At the LDA level, Mg2TaN3 in C2/c, #15 shows a me* of 0.56 mₑ.
According to HSE, TaNbCuAl3 in R3m has a volume per atom of 15.0 Å^3/atom.
According to HSE, CaLaZnNbO6 in P1, #1 has a calculated E_gap of 4.99 eV.
At the HSE level, Mo2VSi3 in Amm2, #38 shows a volume per atom of 13.5 Å^3/atom.
At the GGA-PBEsol level, HfCo2Ga in Fm-3m, #225 (ε_[111] = -2%, uniaxial) shows a volume per atom of 13.0 Å^3/atom.
At the MACE-MPA-0 (machine-learned potential) level, BaAgGe3 in I4mm, #107 (remark: without LO-TO splitting) shows a highest Γ-point phonon frequency of 166 1/cm.
According to SCAN, ordered ZrSSe0.5Te0.5 in P3m1, #156 has a near-Fermi-level density of states (DOS, window half-width ≈ 0.2 eV) of 0.204 states/eV per atom.
According to HSE, AgAlGeSeS3 in P1, #1 has a calculated E_gap of 2.95 eV.
According to HSE, SrGaB2O6 in R-3, #148 has a minimum optical phonon frequency ω_min at the Γ point (imaginary modes negative) of 80.57 1/cm.
At the WC level, TiAl3-type TaPd3 shows a near-Fermi-level density of states (DOS, window half-width ≈ 0.2 eV) of 0.364 states/eV per atom and an average Fermi velocity of 5.234 10⁵ m/s.
At the r²SCAN level, ZrMo2O8 in C2/c (-2.25% uniaxial strain along [001]) shows a strain energy of 3.275 meV/atom and a tension-positive uniaxial stress of -3.592 GPa.
According to r²SCAN, In2HfCl2Br4 in C2/m, #12 has a cell parameter a of 12.46 Å, a lattice parameter b of 7.473 Å, a c-axis length of 7.617 Å, a crystallographic density Dx of 4.691 g cm⁻³, a mean nearest-neighbor separation of 2.717 Å and a conventional unit-cell parameter β of 127.1 °.
According to GGA-PBEsol, LaCo2Al2B in P4/mmm, #123 has a polycrystalline transverse sound velocity of 3.622 km s⁻¹ and a Debye temperature derived from elastic moduli of 486.5 K.
According to GGA-PBEsol, Na4AgF4Br in Cm, #8 has a calculated E_gap of 2.29 eV.
At the GGA-PBEsol level, AuAsO4 in C2/c, #15 (remark: doubtful: it relaxed to a cell whose proportions differ from the given one's by over 8%) shows a calculated E_gap of 1.90 eV.
According to GGA-PBEsol, Sc3LaAl8 in P3m1, #156 has a minimum optical phonon frequency ω_min at the Γ point (imaginary modes negative) of 120.9 1/cm, a phonon-limited in-plane resistivity ρab at 300 K of 37.74 μΩ cm, a ρph(300 K) along c of 31.50 μΩ cm, an electron-phonon mass enhancement parameter λ of 0.335 and an electronic mean free path at T = 300 K of 5.654 nm.
According to optB88-vdW, Cs3Bi3Te2SSe3 in Cm, #8 has a volume per atom of 36.8 Å^3/atom.
According to HSE, IrAl3 in P2/c, #13 has a calculated E_gap of 0.00 eV.
At the GGA-PBEsol level, CrHfAs2 in P-3m1 shows a single-crystal elastic constant C33 of 198.3 GPa, a single-crystal elastic constant C44 of 123.9 GPa, a maximum local spin moment of 2.568 Bohr magnetons, a Poisson's ratio (Voigt–Reuss–Hill average) of 0.256, a polycrystalline longitudinal sound velocity of 4.922 km s⁻¹ and a polycrystalline transverse sound velocity of 2.818 km s⁻¹.
At the AM05 level, C15 TiCo2 in Fd-3m, #227 shows a volume per atom of 11.7 Å^3/atom. In experiments on it, the volume is 12.55 Å³/atom (diffraction).
According to r²SCAN, magnesium orthotitanate in P-3m1, #164 (remark: without LO-TO splitting) has a highest Γ-point phonon frequency of 772 1/cm. Experimentally, Mg2TiO4 (alloy, Fd-3m) has a highest zone-centre phonon of 728 cm⁻¹ (Raman spectroscopy).
According to LDA, silver tetrachloroaurate in C2/c, #15 has a volume per atom of 21.6 Å^3/atom. In the lab, AgAuCl4 (C2/c) shows a volume of 24.88 Å³/atom (diffraction).
According to r²SCAN, K3RbBeAs2 in R3m, #160 (using the K3RbBeP2 cell parameters) has a minimum optical phonon frequency ω_min at the Γ point (imaginary modes negative) of 38.38 1/cm, a mean electronic dielectric constant ε∞ of 4.223 and a n∞ (orientational average) of 2.055.
At the GGA-PBEsol level, CaY2S3O in Cm, #8 (remark: without LO-TO splitting) shows a highest Γ-point phonon frequency of 403 1/cm.